GaAlAs2 (space group Pmn21) was studied in PBEsol, where its Voigt–Reuss–Hill shear modulus equals 40.02 GPa, its E_Hill equals 101.0 GPa, its VRH Poisson's ratio equals 0.261, its empirically predicted hardness H_V equals 6.043 GPa and its aggregate compressional wave velocity V_P equals 5.256 km s⁻¹. Hf2S3Se (space group P3m1) (-3% biaxial strain in the (0001) plane) was studied in HSE06 (remark: doubtful: the step to a band edge, which was taken from another method's bands, may not hold here), where its calculated smallest direct gap equals 1.927 eV. Cd2 Se1 Te2 Zn1 (space group P3m1) was studied in HSE06@PBE, where its calculated band-gap energy equals 1.14 eV. Cr1 Pd3 (space group R-3m) (lattice parameters set to CrNi3 values) was studied in vdW-DF, where its electronic DOS in a window of about ±0.2 eV centered on the Fermi energy equals 0.884 states/eV per atom and its mean Fermi speed equals 4.363 10⁵ m/s. aluminium arsenide (AlAs) (space group F-43m) (lattice parameters set to AlP values) was studied in PBE, where its mean NN distance equals 2.385 Å and its average As-site bond length (4 nearest neighbors) equals 2.385 Å. thallium hexachlorostannate (Tl2SnCl6) (space group Fm-3m) (pressurized to 1 GPa) was studied in GLLB-SC, where its electron effective mass m* equals 0.45 m₀. O6 Pb1 Sn1 Ti2 (space group P4/mmm) (pressurized to 6 GPa) was studied in TPSS, where its harmonic mean of the directional hole effective masses equals 0.369 m₀. Au1 F4 K2 (space group C2/m) was studied in optB88-vdW, where its mean atomic volume equals 17.2 Å^3/atom. Within PBEsol, Br1 Cl3 Li4 (space group C2/m) ((010) plane strained biaxially by +2.4%) is found to have a mean atomic volume of 17.7 Å^3/atom. Cd2 N4 W1 Zn1 (space group Pc) ((001) plane strained biaxially by +1.5%) was studied in WC, where its harmonic mean of the directional hole effective masses equals 1.257 m₀. Cu3Au-type TaIr3 was studied in LDA, where its mean atomic volume equals 14.3 Å^3/atom. As measured, it has a volume of 14.67 Å³/atom (diffraction). Within PW91, FePd6In (space group P4/mmm) is found to have a magnetic moment of 0.53 Bohr magnetons per atom. Within PBEsol, C1 Ge1 Sn2 (space group P-4m2) is found to have an electronic DOS in a window of about ±0.2 eV centered on the Fermi energy of 0.175 states/eV per atom, a mean Fermi speed of 3.916 10⁵ m/s, a Voigt–Reuss–Hill shear modulus of 39.76 GPa, an E_Hill of 102.0 GPa, an elastic stiffness coefficient c11 of 129.4 GPa and an elastic stiffness coefficient c12 of 47.87 GPa. Within r²SCAN, D019 Ti3Ga (space group P6_3/mmc) (+0.75% uniaxial strain parallel to [11-20]) is found to have a ⟨ε_⊥⟩ of -0.255 %. C2 Hf1 Si1 (space group P3m1) was studied in PBE, where its harmonic mean of the directional hole effective masses equals 0.870 m₀. Within LDA, Ge2 Ir1 Ni2 Pd1 Si2 (space group Pm) ((001) plane strained biaxially by +1.5%) is found to have an electronic DOS in a window of about ±0.2 eV centered on the Fermi energy of 0.307 states/eV per atom. Within HSEsol, CuPt-ordered InGaAs2 (space group R3m) (+4.5% biaxial strain in the (0001) plane) (remark: doubtful: the step to a band edge, which was taken from another method's bands, may not hold here) is found to have a calculated smallest direct gap of 0.425 eV. As measured, unstrained Ga0.5In0.5As (alloy, F-43m) has a band gap of 0.81 eV. Nb1 Sb2 Ta1 (space group Imm2) was studied in r²SCAN, where its bulk modulus K equals 139 GPa. diindium monoxide (In2O) (space group Pn-3m) was studied in PBEsol+SOC, where its softest optical mode frequency at q = 0 (negative if unstable) equals -85.88 cm⁻¹. BaCaHf2O6 (space group P4/mmm) was studied in HSE06@PBE, where its calculated smallest direct gap equals 5.738 eV. Within r²SCAN+rVV10, Cd2 Hg1 Se4 Zn1 (space group P3m1) is found to have a harmonic mean of the directional hole effective masses of 0.168 m₀. Ag1 Al2 Pt1 Ru2 (space group P4mm) was studied in PBE, where its mean atomic volume equals 14.8 Å^3/atom. 2H-zinc monoselenide (+0.5% uniaxial strain parallel to [0001]) was studied in PBEsol, where its strain energy equals 0.125 meV/atom and its uniaxial stress (tension positive) equals 0.418 GPa. B4 C4 Ca1 Ta1 (space group P4/m) was studied in PBEsol, where its formation enthalpy equals -0.12 eV/atom.